MoReS3Se (space group P3m1), +3% biaxial strain in the (0001) plane; GGA-PBE; density of states within about 0.2 eV of the Fermi energy: 0.586 states/eV per atom
Ga3P2As (space group P3m1, trigonal); GW (G₀W₀@PBE); computed energy band gap: 1.85 eV
inverse perovskite Ba3PbO; GGA-PBE (remark: doubtful); VRH shear modulus G: 25.54 GPa; Hill Young's modulus EH: 61.32 GPa; elastic stiffness c11: 64.21 GPa; elastic stiffness c12: 19.08 GPa; elastic stiffness c44: 27.74 GPa; polycrystalline Poisson's ratio ν (Hill average): 0.201
GeY2S4 (space group I-4m2, tetragonal); GGA-PBE (remark: doubtful: it includes the strain energy of another functional's geometry); ΔEf: -1.51 eV/atom
FeCo2Ni (space group Cmmm, orthorhombic), biaxial ε∥ = -1.5%, (001) plane; LDA; density of states within about 0.2 eV of the Fermi energy: 0.944 states/eV per atom; mean carrier speed at the Fermi energy: 2.929 10⁵ m/s; spin polarization P close to the Fermi level: -69.17 %; maximum local spin moment: 2.684 Bohr magnetons
Pb4SSe3 (space group I4/mmm, tetragonal), uniaxial strain ε = +2.25% along [001]; GGA-PBEsol; computed energy band gap: 0.17 eV
CdBe2N2 (space group P-3m1, trigonal); HSE06@PBE; computed energy band gap: 2.47 eV
In2B4NSb5 (space group P3m1, trigonal); GGA-PBEsol; mean atomic volume: 19.8 Å^3/atom
Pb2TiCrO6 (space group P4/mmm, tetragonal); TPSS; computed energy band gap: 0.00 eV
KGeAsCl2 (space group P-6m2); GGA-PBE; mean atomic volume: 30.3 Å^3/atom
HfNb2CN2 (space group P3m1, trigonal), biaxial ε∥ = -2%, (11-20) plane; r²SCAN; lattice parameter a: 3.132 Å; lattice parameter c: 7.589 Å; mass per unit volume: 10.23 g/cc; average distance from each atom to its closest neighbor: 2.182 Å; minimum first-shell distance around N: 2.156 Å; maximum distance from N to its first-shell neighbors: 2.257 Å
Ga2AlAs3 (space group I-4m2, tetragonal); HSE06@PBE; computed energy band gap: 1.32 eV
CrFeCoNi (space group Pmm2, orthorhombic); MACE-MPA-0 (machine-learned potential); B0: 172 GPa [expt.: CrFeCoNi (fcc, Fm-3m): bulk modulus 206 GPa (3rd-order Birch-Murnaghan fit, high-pressure XRD)]
vulcanite copper monotelluride (space group Pmmn, orthorhombic); PBE+D3(BJ); mean atomic volume: 21.3 Å^3/atom [expt.: volume 22.45 Å³/atom (diffraction)]
Ta2Nb3C2N3 (space group Amm2, orthorhombic); SevenNet-0 (machine-learned potential); minimum optical phonon frequency ω_min at the Γ point (imaginary modes negative): 43.10 cm^-1
AlBiO3 (space group R-3, rhombohedral); HSE06@PBE; computed lowest direct band-gap energy E_dir: 4.502 eV
RhPt2 (space group P-3m1), +1.5% biaxial strain in the (0001) plane; CHGNet 0.3.0 (machine-learned potential); energy relative to the unstrained structure: 4.814 meV atom⁻¹; average in-plane normal stress (+ tensile, − compressive): 3.107 GPa
InAl3Sb4 (space group R3m, rhombohedral); HSE03; computed lowest direct band-gap energy E_dir: 1.139 eV
SrPbTi2O6 (space group P4/mmm, tetragonal), keeping the SrPbSn2O6 lattice; HSE; computed lowest direct band-gap energy E_dir: 3.168 eV
rhombohedral barium titanate (space group R3m, rhombohedral), applied [0001]–[11-20] shear of +4.5%; GW (G₀W₀@LDA); computed energy band gap: 4.02 eV [expt.: unstrained BaTiO3 (tetragonal, P4mm): band gap 3.2 eV (approximate)]
Ru2NiGe2Si (space group P3m1, trigonal); r²SCAN; mean atomic volume: 13.1 Å^3/atom
beta-GaAlO3 (space group C2/m, monoclinic), biaxial ε∥ = +1.2%, (010) plane; GGA-PBE; electron effective mass m*: 0.31 m₀
RuAl2 (space group I4/mmm, tetragonal); GGA-PBEsol; lattice parameter a: 3.126 Å; lattice parameter c: 8.432 Å; mass per unit volume: 6.247 g/cc; average distance from each atom to its closest neighbor: 2.587 Å [expt.: RuAl2 (Fddd): density 6.206 g/cm³ (X-ray)]
PtCoO2 (space group R-3m); rSCAN (remark: doubtful); density of states within about 0.2 eV of the Fermi energy: 0.135 states/eV per atom